We ran MACE-MPA-0 (machine-learned potential) on rhombohedral Ti$_8$C$_5$ (R$\bar{3}$m) (under biaxial strain of -1.5% in the (0001) plane) and found that its average volume per atom is 12.1 Å3/atom.
We ran r2SCAN on PdNiGe2 (Pmn21) (+1% uniaxial strain along [001]) and found that its average volume per atom is 14.8 Å3/atom.
As measured, unstrained C (Fd-3m) has a volume of 5.67 Å³/atom (293 K, diffraction). When rhombohedral carbon (C) (R$\bar{3}$m) (under biaxial strain of +2% in the (0001) plane) is calculated with GFN1-xTB (tight binding), the average volume per atom is 8.9 Å3/atom.
In the lab, unstrained HfO2 (P21/c) shows a volume of 11.53 Å³/atom (diffraction). When rutile hafnium dioxide (under biaxial strain of +0.8% in the (001) plane) is calculated with CHGNet 0.3.0 (machine-learned potential), the average volume per atom is 12.8 Å3/atom.
When rhombohedral ordered SnS$_{1.25}$Se$_{0.75}$ (R3m) is calculated with MACE-MPA-0 (machine-learned potential), the average volume per atom is 25.4 Å3/atom.
When inverse Heusler Mn2NiSi (F-43m) is calculated with PET-OMat-S (machine-learned potential) (remark: not the ground state), the average volume per atom is 11.3 Å3/atom.
In experiments on unstrained Sr2FeTaO6 (P21/c), the volume is 12.57 Å³/atom (diffraction). When tetragonal Sr$_2$FeTaO$_6$ (P4/mmm) ([100] axis strained uniaxially by +0.8%) is calculated with SevenNet-0 (machine-learned potential), the average volume per atom is 13.1 Å3/atom.
We ran PBEsol on orthorhombic ordered Mg$_{0.5}$Zn$_{0.5}$O (Pmc2$_1$) and found that its average volume per atom is 11.8 Å3/atom.
We ran SevenNet-l3i5 (machine-learned potential) on tetragonal ordered Sn$_{0.25}$Si$_{0.25}$Ge$_{0.5}$ (P$\bar{4}$m2) (under biaxial strain of -0.75% in the (100) plane) and found that its average volume per atom is 25.0 Å3/atom.
When CrSb2 (Pnnm) is measured, the volume is 22.59 Å³/atom (diffraction). When CuAl2-type chromium diantimonide (collinear AFM, moments changing sign from one (110) plane to the next) is calculated with PBE, the average volume per atom is 20.5 Å3/atom.
We ran GFN1-xTB (tight binding) on rhombohedral ordered Ga$_{0.5}$Al$_{0.5}$P (R3m) and found that its average volume per atom is 21.9 Å3/atom.
We ran PBEsol on orthorhombic YScInN$_3$ (Imm2) and found that its average volume per atom is 12.7 Å3/atom.
When monoclinic PbCd$_3$Se$_2$Te$_2$ (Cm) is calculated with PBEsol, the average volume per atom is 31.9 Å3/atom.
We ran MACE-MPA-0+D3(BJ) (machine-learned potential) on trigonal CdPbSeTe (P3m1) and found that its average volume per atom is 37.5 Å3/atom.
We ran PBE+D3(BJ) on rhombohedral ordered GaSe$_{0.5}$S$_{0.5}$ (R3m) and found that its average volume per atom is 23.1 Å3/atom.
When zinc-blende hafnium monocarbide (at a pressure of 4 GPa) is calculated with rev-vdW-DF2, the average volume per atom is 15.4 Å3/atom.